Calculated properties

| Compound | Space group | Method | Mean atomic volume [Å³ per atom] | experimental value |
|---|---|---|---|---|
| ZrB12 | Fm-3m | DFT-r2SCAN | 8 | volume 7.82 Å³/atom (293 K, diffraction) |
| tetragonal Lu5Pd2Bi | #140 | r²SCAN+rVV10 | 24 | - |